DFT results

## cubic perovskite PbSnO3 (Pm-3m, No. 221)
DFT-PBEsol results
remark: doubtful
hole effective mass (harmonic mean over directions): 1.380 mₑ

## TiSiO4 (P2)
PBEsol+U results
remark: doubtful
hole effective mass (harmonic mean over directions): 1.964 mₑ

## Sr2HfSnO6 (C2/m, No. 12)
optB88-vdW results
remark: doubtful
hole effective mass (harmonic mean over directions): 2.206 mₑ

## ordered Cd0.5Hg0.5S (P-4m2, No. 115)
DFT-PBE results
hole effective mass (harmonic mean over directions): 0.119 mₑ

## ordered Mg0.2Zn0.8Se (R3m, No. 160)
LAK results
hole effective mass (harmonic mean over directions): 0.402 mₑ

## Pb2HfTiO6 (P4/mmm)
DFT-PBEsol results
hole effective mass (harmonic mean over directions): 0.423 mₑ

## CaMg2Bi2 (P-3m1, No. 164), (0001) biaxial strain, ε∥ = +1%, ε⊥ = 0
DFT-PBE results
hole effective mass (harmonic mean over directions): 0.086 mₑ
observed: unstrained CaMg2Bi2 (P-3m1): hole mass = 0.46 m_e (single crystal, density-of-states mass from room-temperature Seebeck and Hall data)

## ZnSiS3 (Cc)
DFT-PBEsol results
remark: doubtful
hole effective mass (harmonic mean over directions): 1.414 mₑ

## PbGe4Se2Te3 (Cm, No. 8)
LAK results
hole effective mass (harmonic mean over directions): 0.068 mₑ

## cubic Sr2ZnMoO6, (110) biaxial strain, ε = -3%
LAK results
remark: doubtful
hole effective mass (harmonic mean over directions): 0.696 mₑ

## alpha-Si3N4 (P31c), -0.5% biaxial strain in the (0001) plane
DFT-PBE results
remark: doubtful
hole effective mass (harmonic mean over directions): 1.454 mₑ

## NaLaHf2O6 (P4/mmm, No. 123)
DFT-PBEsol results
remark: doubtful
hole effective mass (harmonic mean over directions): 1.657 mₑ

## K2HgF4 (I4/mmm, No. 139)
DFT-PBEsol results
hole effective mass (harmonic mean over directions): 0.845 mₑ

## hexagonal GaP
DFT-PBE results
hole effective mass (harmonic mean over directions): 0.243 mₑ
observed: GaP (zincblende, F-43m): hole mass = 0.5 m_e (300 K)

## CaTi2SnO6 (P4/mmm)
DFT-PBEsol results
remark: doubtful
hole effective mass (harmonic mean over directions): 0.772 mₑ

## GeSi11 (Cm, No. 8), constrained to the SnSi11 lattice
DFT-PBE results
hole effective mass (harmonic mean over directions): 0.197 mₑ

## KScTi2O6 (Pmm2, No. 25)
PBEsol+U results
remark: doubtful
hole effective mass (harmonic mean over directions): 2.181 mₑ

## ordered AlP0.375As0.625 (P2, No. 3), constrained to the Ga8P3As5 lattice
DFT-r2SCAN results
hole effective mass (harmonic mean over directions): 0.308 mₑ

## ordered W0.5Mo0.5S2 (P-6m2, No. 187)
rev-vdW-DF2 results
remark: doubtful
hole effective mass (harmonic mean over directions): 0.732 mₑ

## LuSi2NbO8 (I-4m2, No. 119)
SCAN results
remark: doubtful
hole effective mass (harmonic mean over directions): 3.003 mₑ

## ordered InTe0.25Se0.625S0.125 (Pm, No. 6)
PBE+D3(BJ) results
remark: doubtful: the gap is so narrow that the bands may be inverted
hole effective mass (harmonic mean over directions): 0.106 mₑ

## Cs3La3Si2Cl4 (Cc, No. 9)
DFT-r2SCAN results
hole effective mass (harmonic mean over directions): 1.952 mₑ

## Ba2SrTi3O9 (Cmmm, No. 65), at 20 gigapascals
DFT-r2SCAN results
remark: doubtful
hole effective mass (harmonic mean over directions): 1.112 mₑ

## AgMg2GaSe4 (Pmn21, No. 31), (010) biaxial strain, ε = +1.2%
optB86b-vdW results
hole effective mass (harmonic mean over directions): 0.463 mₑ

## InAl5As6 (Pmm2, No. 25)
DFT-PBEsol results
hole effective mass (harmonic mean over directions): 0.374 mₑ

## BiAlO3 (R3m), +3% biaxial strain in the (0001) plane, other dimensions held
PBE+D3(BJ) results
hole effective mass (harmonic mean over directions): 1.411 mₑ
E_strain: 21.13 meV atom⁻¹
mean in-plane stress σ∥ (positive = tensile): 9.793 GPa

## MgSc2Se4 (Fd-3m, No. 227), constrained to the MgSc2S4 lattice
DFT-PBE results
hole effective mass (harmonic mean over directions): 0.358 mₑ

## ordered Cd0.2Hg0.4Zn0.4S (Imm2, No. 44), (010) biaxial strain, ε = -0.75%
DFT-r2SCAN results
hole effective mass (harmonic mean over directions): 0.327 mₑ
E_strain: 0.869 meV atom⁻¹
mean in-plane stress σ∥ (positive = tensile): -0.724 GPa

## W3MoSe6Te2 (Pmm2), -2% uniaxial strain along [001]
DFT-PBEsol results
remark: doubtful
hole effective mass (harmonic mean over directions): 0.675 mₑ

## Sr4ZrSn3O12 (Pmmm, No. 47), at 2 gigapascals
DFT-PBEsol results
remark: doubtful
hole effective mass (harmonic mean over directions): 1.076 mₑ

## Sc4N3F3 (C2, No. 5), +2% axial strain in the [100] direction
DFT-PBE results
hole effective mass (harmonic mean over directions): 2.048 mₑ

## KBiF4 (R-3m, No. 166)
DFT-r2SCAN results
remark: doubtful
hole effective mass (harmonic mean over directions): 4.543 mₑ